Computed values

According to HSE06 hybrid DFT, zinc-blende BeSe has a calculated band gap of 3.47 eV. Measurements on BeSe (F-43m) find a band gap of 4.0 eV.
At the HSE06+D3 level, BiCdO2Br (Amm2) shows a calculated band gap of 3.05 eV. In the lab, BiCdO2Br (alloy, I4/mmm) shows a band gap of 2.76 eV (nanostructure, diffuse reflectance).
According to DD-r²SCANH, chalcopyrite BeSiN2 (I-42d) has a calculated band gap of 5.89 eV.
At the HSE06 hybrid DFT level, tetragonal Li3OCl (No. 129) shows a calculated band gap of 6.20 eV.
According to r²SCAN+rVV10, trigonal Cs3As2Cl9 (No. 164) has a calculated band gap of 2.65 eV.
According to r²SCAN+rVV10, monoclinic BaSrZnCl6 (No. 4) has a calculated band gap of 5.35 eV.
At the r2SCAN meta-GGA level, monoclinic CaY2Pd2 (No. 12) shows a calculated band gap of 0.00 eV.
According to DD-r²SCANH with spin-orbit coupling, beta-HfNI has a calculated band gap of 1.70 eV.
At the DD-r²SCANH with spin-orbit coupling level, orthorhombic Ba2In2O5 (No. 46) shows a calculated band gap of 3.09 eV. Measurements on it find an optical gap of 2.94 eV (at an unstated temperature, by diffuse reflectance spectroscopy, on a polycrystal).
At the HSE06 hybrid DFT level, Rb2AgSbCl6 (R-3) shows a calculated band gap of 2.43 eV.
According to DFT (PBE), CsReRuP2 (I-4m2) has a calculated band gap of 0.00 eV.
According to HSE06 hybrid DFT, beta-PbO2 (No. 136) has a calculated band gap of 0.00 eV. When it is measured, the optical gap is 1.7 eV (β).
At the HSE06 hybrid DFT level, Mg4AsCl5 (Cmmm) shows a calculated band gap of 3.29 eV.
At the HSE06 hybrid DFT level, orthorhombic Tl2Zn3S4 (No. 21) shows a calculated band gap of 2.44 eV.
At the HSE06 hybrid DFT level, rhombohedral LiMgH3 (No. 148) shows a calculated band gap of 4.97 eV.
According to r2SCAN meta-GGA, rhombohedral SmLu2Pd2 (No. 148) (remark: 4f levels left out) has a calculated band gap of 0.00 eV.
At the HSE06 hybrid DFT level, orthorhombic Sr2InN (No. 63) shows a calculated band gap of 0.00 eV.
At the HSE06+D3 level, tetragonal Pb2OS (No. 129) shows a calculated band gap of 2.01 eV.
At the HSE06 hybrid DFT level, orthorhombic Rb3YAs2 (No. 72) shows a calculated band gap of 1.29 eV.
At the HSE06 hybrid DFT level, tetragonal K2Ac2Bi2O (No. 139) shows a calculated band gap of 0.24 eV.
At the HSE06+D3 level, SnGeO3 (P-31c) shows a calculated band gap of 2.49 eV.
According to r²SCAN+rVV10, tetragonal K2PdP2 (No. 141) has a calculated band gap of 0.78 eV.
According to HSE06 hybrid DFT, monoclinic Sr2RhTaO6 (No. 14) has a calculated band gap of 3.15 eV.
At the r2SCAN meta-GGA level, rhombohedral ZnSi7AsP (No. 160) shows a calculated band gap of 0.00 eV.